According to GGA-PBEsol, Li2TaNbO6 (R-3) (+0.8% (0001) biaxial strain) has a conduction-band effective mass of 0.61 m0.
According to GGA-PBE, GaAl2N3 (P3m1) (+2% biaxial strain in the (0001) plane) has an out-of-plane strain ε_⊥ for the (0001) orientation of -0.716 %.
At the GGA-PBEsol level, Si2N2O (Cmc21) (-2.4% biaxial strain in the (001) plane) shows an energy difference ΔE with respect to the unstrained lattice of 13.40 meV atom⁻¹ and a mean in-plane stress (negative in compression) of -6.955 GPa.
At the DFT-LDA level, In2AlP3 (P3m1) (same cell size and shape as In2AlAs3) shows a G_Hill of 35.66 GPa, an E_Hill of 84.92 GPa, a C11 of 97.66 GPa, a C12 of 22.46 GPa and a C13 of 16.09 GPa.
In experiments on PtGa2 (Fm-3m), the volume is 17.21 Å³/atom (diffraction). At the PET-OMat-S (machine-learned potential) level, CaF2-type PtGa2 shows an atomic volume of 18.2 Å³ per atom.
According to PET-MAD-S 1.6 (machine-learned potential), Sr4AlVO8 (C2/m) (remark: without LO-TO splitting) has a highest-frequency Γ mode without LO–TO splitting of 715 cm^-1.
According to PW91, Pb2ZrTiO6 (P4mm) has a relative energy E_rel (reference: Pmm2 structure) of -8.03 meV atom⁻¹.
In experiments on unstrained PbTiO3 (P4mm), the electronic permittivity is 7 (300 K) and the refractive index is 2.668 (ceramic, at 633 nm). According to GGA-PBE, tetragonal perovskite PbTiO3 (ε = +1.5% along [110], all other strain components zero) has a wavenumber of the lowest-lying optical phonon at the Brillouin zone centre (negative if imaginary) of 90.42 cm^-1, a relative permittivity ε_r (electronic contribution, averaged over directions) of 6.076 and an orientationally averaged refractive index in the long-wavelength limit of 2.465.
At the PBE+U level, Eu2Mn9Ru5 (I-42m) shows a calculated gap between occupied and unoccupied bands at the sampled k-points (may overestimate the band gap, reported as 0 below 0.1 eV) of 0.00 eV.
At the rSCAN level, NbW2Mo2 (Fmm2) (+1.5% (001) biaxial strain) shows a D(E) averaged from about 0.2 eV below to about 0.2 eV above E_F of 0.454 states/eV per atom.
At the r2SCAN meta-GGA level, Mo2Co (Fm-3m) (remark: not the ground state) shows a D(E) averaged from about 0.2 eV below to about 0.2 eV above E_F of 0.962 states/eV per atom, an average Fermi velocity of 4.263 10⁵ m/s and a spin polarization around the Fermi energy of -14.81 %.
At the GGA-PBEsol level, CaLiBi (P4/nmm) shows a m_h* (harmonic average over directions) of 0.163 m0, a G_Hill of 24.91 GPa, an E_Hill of 60.24 GPa, a C11 of 77.65 GPa and a C12 of 12.71 GPa.
At the GFN1-xTB (tight binding) level, NbMoSSe3 (P3m1) (-0.5% (0001) biaxial strain) (remark: doubtful: it relaxed to a cell whose proportions differ from the given one's by over 8%) shows an atomic volume of 18.1 Å³ per atom.
According to PET-OMAD-S (machine-learned potential), Al2In2NAs2Sb (Pmm2) has a G_Hill of 31.27 GPa and an E_Hill of 81.27 GPa.
At the PET-OMat-S (machine-learned potential) level, Pb3HgSTe3 (P3m1) shows an atomic volume of 40.3 Å³ per atom.
At the GGA-PBE level, Sc5Al2N7 (R-3m) (+1.5% (0001) biaxial strain) shows an energy difference ΔE with respect to the unstrained lattice of 7.062 meV atom⁻¹ and a mean in-plane stress (negative in compression) of 7.120 GPa.
At the GGA-PBE level, BaLaInO4 (I4mm) shows a D_calc of 6.586 g/cm³, a mean distance to the closest neighbouring atom of 2.233 Å, a lattice parameter a of 4.198 Å, a unit cell dimension c of 13.02 Å and a d_avg (Ba site to first-shell neighbours) of 2.437 Å.
According to PET-MAD-S 1.6 (machine-learned potential), MgPb2S2Se (Immm) (-3.6% (001) biaxial strain, out-of-plane dimension fixed) has an energy difference ΔE with respect to the unstrained lattice of 27.64 meV atom⁻¹ and a mean in-plane stress (negative in compression) of -5.405 GPa.
According to GFN1-xTB (tight binding), fluorite-type NiSi2 (+2.4% (001) biaxial strain, out-of-plane dimension fixed) has an energy difference ΔE with respect to the unstrained lattice of 10.01 meV atom⁻¹ and a mean in-plane stress (negative in compression) of 4.030 GPa.
At the DFT-LDA level, InBAl2Sb4 (Pm) shows a ΔE_f of 0.12 eV per atom.
At the PBE+D3(BJ) level, WSSe (P-6m2) (-1% (0001) biaxial strain) shows an out-of-plane strain ε_⊥ for the (0001) orientation of 0.360 %.
At the GGA-PBEsol level, a two-dimensional (2D) nanosheet of ordered W0.5Mo0.5S2 (ε_biax = +1.5% in plane) shows a calculated E_gap of 1.56 eV.
At the GGA-PBEsol level, LiCdAuSn (F-43m) shows a ΔE_f of -0.29 eV per atom.
At the PBE+D3(BJ) level, HfZrS2Se2 (Cm) (uniaxial strain ∥ [001]: +2.25%) shows a maximum distance from Se to its first-shell neighbors of 2.715 Å and a strain averaged over the two transverse directions of -0.397 %.
Experimentally, ZnS0.5Te0.5 (alloy) has a band gap of 2.36 eV. At the GW (G₀W₀@PBE) level, ordered ZnS0.5Te0.5 (P3m1) shows a calculated E_gap of 1.14 eV.
According to MACE-MPA-0 (machine-learned potential), SnSi2 (I4/mmm) (-1.5% (110) biaxial strain) has an atomic volume of 19.5 Å³ per atom.
According to r²SCAN+rVV10, Na12Au2CuAgO8 (Amm2) (-2% (001) biaxial strain) has a calculated E_gap of 1.78 eV.
According to SevenNet-0 (machine-learned potential), CuAlTe2 (P3m1) has a G_Hill of 15.63 GPa, an E_Hill of 42.33 GPa, a C11 of 71.59 GPa, a C12 of 42.76 GPa, a C13 of 32.10 GPa and a C33 of 79.27 GPa.
At the GGA-PBE level, ordered Ge1.5Si1.5N4 (Pm) (-3% (001) biaxial strain, out-of-plane dimension fixed) shows an energy difference ΔE with respect to the unstrained lattice of 36.02 meV atom⁻¹ and a mean in-plane stress (negative in compression) of -16.50 GPa.
At the GGA-PBE level, TaMoC2 (P4/mmm) (remark: without LO-TO splitting) shows a highest-frequency Γ mode without LO–TO splitting of 588 cm^-1.
At the SCAN level, BaSrHf2O6 (P4/mmm) shows a conduction-band effective mass of 0.48 m0.
According to CHGNet 0.3.0 (machine-learned potential), BaTaO3 (Pm-3m) has an atomic volume of 14.1 Å³ per atom.